Task: estimate the PBEsol result for Ti₃N [R-3c, No. 167].
Answer: electronic DOS in a window of about ±0.2 eV centered on the Fermi energy 0.787 states/eV per atom, Voigt–Reuss–Hill shear modulus 85.47 GPa, isotropic Young's modulus in the Voigt–Reuss–Hill (VRH) scheme 219.1 GPa, stiffness matrix element C11 281.5 GPa, stiffness matrix element C12 104.5 GPa and stiffness matrix element C13 110.7 GPa

Q: What does PBEsol give for In2Ga2As3Sb [P3m1] (+0.5% biaxial strain in the (0001) plane)?
A: The mean atomic volume is 27.1 Å^3/atom.

Task: estimate the HSE06+D3(BJ) result for La₂CuZn [R3m, No. 160] (remark: doubtful: it relaxed to a cell whose proportions differ from the given one's by over 8%; without LO-TO splitting).
Answer: highest optical phonon frequency at Γ 199 cm^-1

Task: estimate the LDA result for BaSr₃Ga₄Si₄ [P-6m2, No. 187] (remark: doubtful: it includes the strain energy of another functional's geometry).
Answer: E_mix (ref. SrGaSi and BaGaSi, both P-6m2) 6.491 meV/atom

Task: estimate the WC result for alpha-ZnCl₂ (remark: doubtful: it relaxed to a cell whose proportions differ from the given one's by over 8%).
Answer: mean atomic volume 22.6 Å^3/atom
In the lab, ZnCl2 (P21/c) shows a volume of 25.10 Å³/atom (diffraction).

Task: estimate the MACE-MPA-0 (machine-learned potential) result for Sr3CaAu [Pm-3m].
Answer: formation energy from the elements -0.30 eV per atom

Q: What does DD-RSH-CAM give for InTaO₄ [Cmmm, No. 65]?
A: The computed band gap E_g is 5.11 eV.

Q: What does PBEsol give for Sc₂InYN₄ [R-3m, No. 166]?
A: The formation energy from the elements is -1.44 eV per atom.